Computed values

Compound & Symmetry & System & observed & Theory & Remark & Result \\
\hline
Mn$_2$RuSn & F$\bar{4}$3m & +−+− spin arrangement & - & DFT (PBEsol) & - & magnetization M 0.00 μ_B/atom \\
Ti$_2$PtSiGe & Immm & - & - & hybrid DFT (HSE06) & doubtful: it includes the strain energy of another functional's geometry & ΔE vs. Pmc21 order -3.948 meV/atom \\
Nb$_3$Ru$_5$Cu$_4$ & Pmmm & - & - & MACE-MPA-0 (machine-learned potential) & - & bulk modulus 236 GPa \\
NiZnC4N4 & P42/mcm & at 3 GPa & NiZnC4N4 (P42/mcm) at ambient pressure: a = 5.263, c = 12.987 Å (single crystal, 300 K, single-crystal X-ray diffraction) & DFT (r2SCAN) & - & lattice parameter a 4.823 Å; c-axis length 13.86 Å; ρ 2.350 g/cc; average nearest-neighbor distance 1.300 Å \\
La$_2$YIn$_3$Se$_6$ & C2/m & - & - & SCAN & - & CBM effective mass 0.72 m0 \\
FeCo$_2$Pd & P3m1 & - & - & HSEsol & - & D(E) averaged from about 0.2 eV below to about 0.2 eV above E$_F$ 0.446 states/eV per atom; spin polarization ratio near the Fermi energy -51.01 %; highest spin magnetic moment among all atomic sites 3.223 Bohr magnetons \\
TaCu & Pm$\bar{3}$m & - & - & PET-MAD-S 1.6 (machine-learned potential) & - & ΔE$_f$ 0.27 eV/atom \\
CoNb$_6$ & I4/mmm & uniaxial strain ∥ [001]: +0.75% & - & DFT (r2SCAN) & - & D(E) averaged from about 0.2 eV below to about 0.2 eV above E$_F$ 1.048 states/eV per atom; elastic strain energy 0.519 meV/atom; uniaxial normal stress (compression negative) 1.351 GPa \\
Y$_3$SiN & Pm$\bar{3}$m & fixed Y$_3$GeN cell & - & PBEsol+SOC & - & D(E) averaged from about 0.2 eV below to about 0.2 eV above E$_F$ 0.551 states/eV per atom \\
Ni$_3$Zn & I4/mmm & - & - & DFT-LDA & - & magnetization M 0.22 μ_B/atom \\
KPbGeO$_3$F & P$\bar{6}$m2 & - & - & r²SCAN0 & - & theoretical energy band gap 4.96 eV \\
Zr$_8$Co$_2$N & C2/m & uniaxial strain ∥ [010]: +1.2% & - & SevenNet-0 (machine-learned potential) & - & elastic strain energy 0.635 meV/atom; uniaxial normal stress (compression negative) 0.903 GPa \\
VOI & P2/c & - & - & rVV10 & - & mean atomic volume 20.4 Å3/atom \\
Na$_2$GeMoN$_4$ & I$\bar{4}$ & - & - & hybrid DFT (HSE06) & - & bulk modulus 81 GPa \\
MgCd2Zn3Te6 & Cm & - & - & vdW-DF-C09 & - & reciprocal of the direction-averaged inverse hole effective mass 0.215 m0 \\
MnFe$_2$PtNi$_2$ & C2/m & - & - & PBEsol+SOC & - & magnetization M 1.64 μ_B/atom \\
PdPtFe$_6$ & P$\bar{6}$m2 & - & - & PBEsol+DMFT & - & largest lasting magnetic moment of any d shell in the paramagnetic regime 2.394 Bohr magnetons; highest instantaneous on-site magnetic moment of the d electrons 2.700 Bohr magnetons \\
Ni2CuIn & P4/mmm & - & - & DFT (PBEsol) & - & elastic constant C$_{33}$ 214.5 GPa; elastic constant C$_{44}$ 105.7 GPa; ν$_H$ 0.311; longitudinal sound speed in the polycrystalline material 5.190 km s⁻¹; polycrystalline shear wave velocity 2.715 km s⁻¹; Debye temperature from elastic wave velocities 386.8 K \\
Ba4AgAu2Bi & R3m & R3m order with 25% unlike pairs & - & r²SCAN+SOC & doubtful: it includes the strain energy of another functional's geometry & ΔE vs. R$\bar{3}$m order -0.524 meV/atom \\
Na2MnF6 & P-31m & spins alternating (0001) planes & - & DFT (r2SCAN) & - & ρ 3.238 g/cc; average nearest-neighbor distance 1.917 Å \\
As$_2$S$_2$Se & R3m & +1% biaxial strain in (0001), no Poisson relaxation & - & rev-vdW-DF2 & - & CBM effective mass 0.18 m0 \\
LiBiOSe & P4/nmm & - & - & hybrid DFT (HSE06) & - & theoretical smallest direct gap 2.166 eV \\
TiAlCu3 & R3m & R3m order with 57% unlike pairs & - & PBEsol+DMFT & - & largest lasting magnetic moment of any d shell in the paramagnetic regime 0.375 Bohr magnetons; highest instantaneous on-site magnetic moment of the d electrons 1.707 Bohr magnetons; mass enhancement factor 1.273 \\
AuBiTe & C2/c & (001) in-plane biaxial strain of +0.8% & - & PET-MAD-S 1.6+D3(BJ) (machine-learned potential) & doubtful: it relaxed to a cell whose proportions differ from the given one's by over 8% & mean atomic volume 27.7 Å3/atom \\
Mg2CdSn3O6 & Cm & +4.5% shear strain between [100] and [010] & - & vdW-DF2 & - & theoretical energy band gap 1.21 eV \\
SrPd$_2$In & Pmma & - & - & WC & - & D(E) averaged from about 0.2 eV below to about 0.2 eV above E$_F$ 0.408 states/eV per atom \\
Rb2K2HgP2 & R-3m & - & - & DFT (PBEsol) & - & ρ 3.290 g/cc; average nearest-neighbor distance 2.914 Å; lattice parameter a 5.786 Å; c-axis length 26.73 Å; average distance from the Hg site to its 2 nearest neighbors 2.393 Å \\
MgTe & F-43m & -3% uniaxial strain along [111] & unstrained MgTe (F-43m): band gap 3.5 eV (quoted in the Experimental column of Table 1) & revPBE0 & - & theoretical smallest direct gap 3.916 eV; median of the energy distribution of optical transitions 6.545 eV \\
PtSe$_2$O$_8$ & C2/m & - & - & r²SCAN+rVV10 & - & mean atomic volume 14.8 Å3/atom \\
Zn6GeO8 & Fm-3m & at 6 GPa & - & DFT-LDA & - & D(E) averaged from about 0.4 eV below to about 0.4 eV above E$_F$ 0.213 states/eV per atom \\
Ca2YSe3 & P-3m1 & - & - & DFT (r2SCAN) & - & bulk modulus 61 GPa \\
PtSCl$_2$ & P$\bar{1}$ & (100) in-plane biaxial strain of +1.2% & - & r²SCAN+rVV10 & - & mean atomic volume 22.9 Å3/atom \\